First-principles data

Q: What does DFT-r2SCAN give for Li4NiNCl2 in Immm, No. 71?
A: The total magnetic moment per atom is 0.00 Bohr magnetons per atom.

Q: What does DFT-r2SCAN give for KOs2Si2 in I4/mmm, No. 139?
A: The volume per atom is 18.6 Å3/atom.

Q: What does DFT-r2SCAN give for CaZn2 in Imma, No. 74?
A: The smallest principal value of the phonon-limited resistivity tensor at 300 K is 18.04 μΩ-cm.

Task: estimate the a learned potential (on structures that it relaxed and DFT didn't) result for neighborite (sodium magnesium fluoride) (ion: Na, by: vacancy, directions: 1).
Answer: Em(V_Na) along the lowest-barrier path (MLIP) 1.21 eV

Q: What does DFT-r2SCAN give for Sr2MgH6 in P-3m1, No. 164?
A: The crystallographic density Dx is 3.15 g/cm3, the decomposition energy ΔEd (compound minus competing phases) is 5 meV atom⁻¹ and the atomisation energy per atom is 2.69 eV/atom.

Q: What does r2SCAN+rVV10 give for Y2CBr2 in R-3m, No. 166?
A: The enthalpy of formation is -1.56 eV/atom.

Q: What does r2SCAN+rVV10 give for CsSn2IBr4 in I4/mcm?
A: The volume per atom is 36.5 Å3/atom.

Q: What does DFT-r2SCAN give for Ti4NiH5 in Cmc21?
A: The min. optical phonon freq. is 35 cm⁻¹, the frequency of the highest optical mode at q = 0 neglecting LO–TO splitting is 1419 cm⁻¹ and the frequency of H vibrating in phase with its periodic images is 1267 cm⁻¹.

Task: estimate the HSE06, of the electrons alone, at long wavelengths result for YBiAl2O6 in R3.
Answer: birefringence magnitude 0.023 and n 2.150

Q: What does DFT-r2SCAN give for karrooite (magnesium dititanate) in Cmcm, No. 63?
A: The volume per atom is 11.3 Å3/atom.
In experiments on it, the volume is 11.37 Å³/atom (diffraction).

Task: estimate the linear response in PBEsol result for NaAuSi in Imm2.
Answer: dimensionless e-ph coupling constant 0.31

Q: What does DFT-r2SCAN give for V14RuAs in Pm-3m, No. 221?
A: The volume per atom is 13.2 Å3/atom.

Q: What does vdW-DF3-opt2 give for 1T-tantalum(IV) sulfide in P-3m1, No. 164?
A: The volume per atom is 19.0 Å3/atom.
Experimentally, TaS2 (Fmm2) has a volume of 35.06 Å³/atom (diffraction).

Q: What does DFT-PBEsol give for CoCuBe2 in I4/mmm, No. 139?
A: The total magnetic moment per atom is 0.00 Bohr magnetons per atom.

Q: What does r2SCAN+rVV10 with independent particles and HSE06's gap give for NaBaCuO3 in Cmcm, No. 63?
A: The electronic contribution to the relative permittivity at the independent-particle level is 5.84, the spread of the absorption onset energy E_onset between polarisations is 0.10 eV, the maximum theoretical power conversion efficiency (PCE) of a solar absorber layer 500 nm thick is 26.4 % and the optical absorption coefficient α at 589 nm is 22.08 per μm.

Task: estimate the DFT-r2SCAN result for NaCa2SiN3 in C2/m.
Answer: electronic dielectric permittivity εel (r2SCAN meta-GGA) 4.63

Task: estimate the DFT-HSE06 result for NaMoO3F in P2_1/m, No. 11.
Answer: high-frequency dielectric constant ε∞ 2.95, lowest optical phonon frequency at Γ 73 cm⁻¹ and maximum zone-center phonon frequency with LO-TO splitting 1063 cm⁻¹

Q: What does a learned potential, quasi-harmonic to first order, on a structure that the potential relaxed and DFT didn't give for LiZr2S4 in Fd-3m?
A: The coefficient of linear thermal expansion parallel to c at 300 K (machine learning force field) is 7.7 ppm/°C.

Task: estimate the phonons alone in r2SCAN, at 300 K result for fluorite-type copper dialuminide in Fm-3m, No. 225.
Answer: r2SCAN electron mean free path at 300 K 24.0 nm

Q: What does r2SCAN+rVV10, averaged at 300 K give for niobium dioxide chloride (NbO2Cl) in P2_1/m, No. 11?
A: The average hole effective mass is 3.36 m₀.

Q: What does DFT-HSE06 give for Mg2Ga2Se5 in Imm2, No. 44?
A: The computed smallest direct gap is 1.56 eV.

Task: estimate the r2SCAN+rVV10 result for cadmium monochloride (CdCl) in P2_1/m, No. 11.
Answer: crystallographic density Dx 4.51 g/cm3 and atomisation energy per atom 2.31 eV/atom

Task: estimate the DFT-r2SCAN result for BaAg4Sb2 in R-3m, No. 166.
Answer: volume per atom 24.8 Å3/atom

Task: estimate the an independent-particle absorption spectrum with spin-orbit coupling (PBE, with HSE06's shift) result for LiZr2N3 in C2/m (gap: HSE06, wavelength: 589, thickness: 500).
Answer: computed absorption onset relative to the band gap with spin–orbit coupling 0.76 eV, spread in the absorption edge across light polarizations with SOC 0.18 eV, α_SOC(589 nm) 0.55 per μm, solar cell efficiency limit η_max at 500 nm absorber thickness including spin-orbit interaction 13.9 %, index of refraction at λ = 589 nm with spin–orbit interaction 3.57 and Δn (589 nm, with SOC) 0.214

Task: estimate the r2SCAN+rVV10 result for Ti5ZnBi3 in P63/mcm.
Answer: total magnetic moment per atom 0.00 Bohr magnetons per atom

Q: What does DFT-r2SCAN give for orthorhombic antimony(III) sulfide?
A: The high-frequency dielectric constant ε∞ is 10.71.
Experiment gives Sb2S3 (Pnma) an electronic permittivity of 7.2 (orthorhombic, in the basal plane).

Q: What does DFT-PBEsol give for YNi2Al3 in P6/mmm, No. 191?
A: The electron-phonon resistivity at 300 K is 19.2 μΩ-cm.

Task: estimate the DFT-r2SCAN result for La4BiO4(SO4)(OH)S2 in Pc, No. 7.
Answer: computed band gap 1.60 eV

Q: What does r2SCAN+rVV10 give for Na3DyCl6 in P2_1/c, No. 14?
A: The enthalpy of formation is -2.37 eV/atom.

Task: estimate the DFT-r2SCAN result for Li2GeMoO6 in R3, No. 146.
Answer: volume per atom 10.2 Å3/atom

Task: estimate the DFT-r2SCAN result for ZrSeS in P3m1, No. 156.
Answer: crystallographic density Dx 4.40 g/cm3 and atomisation energy per atom 5.41 eV/atom

Q: What does r2SCAN+rVV10 give for zirconium nitride fluoride (ZrNF) in P2_1/c, No. 14?
A: The enthalpy of formation is -2.89 eV/atom.